{"formula": "K3Ag3As2", "sg": "R-3m", "xc": "LDA", "volume [Å³/atom]": 25.2, "measured": "volume 27.64 Å³/atom (diffraction)"}
{"formula": "HfTiGe", "sg": "P31m", "xc": "MS-PBEl", "density of states within about 0.4 eV of the Fermi level [states/eV per atom]": 0.615}
{"formula": "OsTe2", "case": "(010) film, about 13 Å thick, with S for the outermost Te", "xc": "LDA", "density of states within about 0.2 eV of the Fermi level [states/eV per atom]": 0.458}
{"formula": "HfTi2VO8", "sg": "Cm", "xc": "r²SCANh", "remark": "doubtful", "computed widest gap near the Fermi level [eV]": 1.981}